First-principles data

At the DFT-PBEsol level, Fe2C (I4/mcm) (external pressure of 12 GPa) shows a lattice constant a of 4.705 Å, a lattice constant c of 4.380 Å, a density of 8.474 g/cm³, a mean distance to the nearest neighbour of 2.051 Å, a shortest distance from C to its first shell of neighbours of 2.051 Å and a longest distance from C to its first shell of neighbours of 2.190 Å. When Fe2C (phase not stated) at ambient pressure is measured, the density is 7.16 g/cm³ (X-ray density).
At the DFT-PBEsol level, alpha-cristobalite GeO2 (P41212) (uniaxial strain ε = -1.6% along [110]) shows a lattice constant a of 4.953 Å, a lattice constant c of 7.209 Å, a density of 3.930 g/cm³, a mean distance to the nearest neighbour of 1.754 Å, a shortest distance from O to its first shell of neighbours of 1.754 Å and a longest distance from O to its first shell of neighbours of 1.758 Å. In experiments on unstrained GeO2 (α), the density is 6.239 g/cm³. In experiments on unstrained GeO2 (α-cristobalite type, P41212), a = 4.99, c = 7.06 Å.
According to HSE06+D3, C4H7BrINS2 (Cc) (uniaxial strain ε = -3% along [100]) has a lattice constant a of 15.26 Å, a lattice constant b of 5.910 Å, a lattice constant c of 12.28 Å, a density of 2.433 g/cm³, a mean distance to the nearest neighbour of 1.389 Å and a shortest distance from S to its first shell of neighbours of 1.692 Å. As measured, C4H7BrINS2 (Cc) has a = 15.687, b = 5.807, c = 12.675 Å (293 K, X-ray diffraction, on the paper's own axes).
According to DFT (r2SCAN), BaYCu2Ga2 (P-3m1) (uniaxial strain ε = -2.4% along [1-100]) has a lattice constant a of 4.422 Å, a lattice constant c of 7.880 Å, a density of 6.034 g/cm³, a mean distance to the nearest neighbour of 2.753 Å, a shortest distance from Ba to its first shell of neighbours of 3.554 Å and a longest distance from Ba to its first shell of neighbours of 3.940 Å.
At the DFT (r2SCAN) level, CaAuGa6 (P4/mmm) (at 15 GPa) shows a lattice constant a of 4.042 Å, a lattice constant c of 8.177 Å, a density of 8.148 g/cm³, a mean distance to the nearest neighbour of 2.511 Å, a shortest distance from Ca to its first shell of neighbours of 3.084 Å and a longest distance from Ca to its first shell of neighbours of 3.261 Å.
At the DFT (r2SCAN) level, WIn2OF5 (I4mm) (at 12 GPa) shows a lattice constant a of 5.548 Å, a lattice constant c of 8.019 Å, a density of 7.058 g/cm³, a mean distance to the nearest neighbour of 2.074 Å, a shortest distance from O to its first shell of neighbours of 1.730 Å and a longest distance from O to its first shell of neighbours of 1.730 Å.
According to DFT-PBEsol, Ba2RuFeO6 (Fm-3m) has a lattice constant a of 7.948 Å, a density of 6.979 g/cm³ and a mean distance to the nearest neighbour of 2.130 Å.
According to hybrid DFT (HSE06), ordered Sr5N2Se0.5S1.5 (P1) has a lattice constant a of 7.423 Å, a lattice constant b of 7.451 Å, a lattice constant c of 9.465 Å, a density of 4.022 g/cm³, a mean distance to the nearest neighbour of 2.646 Å and a shortest distance from S to its first shell of neighbours of 2.955 Å.